Lu2S3 [Pnma] by r2SCAN meta-GGA => calculated energy gap 1.00 eV [experiment: Lu2S3 (R-3c): band gap 3.2 eV]
Na3NiO3 [Pc] by r2SCAN meta-GGA => formation energy -1.36 eV/atom
YNi2In [Pmma] by r2SCAN meta-GGA => net magnetic moment μ 0.00 μ_B/atom
BaMnO2 [C2/c] by r2SCAN+U => formation energy -2.40 eV/atom
CsLiSn2 [Fd-3m] by HSE06 hybrid DFT => calculated minimum direct energy gap 1.00 eV
Sm3AuO6 [P-1] by HSE06 hybrid DFT (remark: 4f levels left out) => calculated minimum direct energy gap 3.58 eV
U5Ge4 [P63/mcm] by r2SCAN meta-GGA => V/N 23.1 A^3/atom
V5MoSi2 [P-4m2] by DFT (PBE) => formation energy -0.47 eV/atom
Na11Ni5O16 [Cm] by r2SCAN+U => net magnetic moment μ 0.03 μ_B/atom
NbReO4Cl4 [C2] by r2SCAN+rVV10 => exfoliation energy 11.5 meV Å⁻², depth of the freestanding layer's conduction band minimum below the vacuum level 6.55 eV
TlCaBr3 (thallium calcium bromide) [Cmcm] by HSE06 hybrid DFT => calculated energy gap 4.52 eV
Ti2Re [I4/mmm] by r2SCAN meta-GGA => shear modulus of elasticity 71 GPa, elastic modulus 187 GPa